1. Zn3In2S6 (P3m1), on the r2SCAN+rVV10 structure: r2SCAN0 calculated least direct gap 1.57 eV [experiment: band gap = 2.8 eV (optical absorption)]
2. chalcopyrite CuGaTe2: HSEsol calculated least direct gap 1.40 eV [experiment: band gap = 1.23 eV (chalcopyrite)]
3. SnP2S6 (#146), on the r2SCAN+rVV10 structure: DD-r2SCANH with spin-orbit coupling calculated least direct gap 2.70 eV
4. marcasite-type RuAs2 (#58): r2SCAN+rVV10 calculated least direct gap 0.96 eV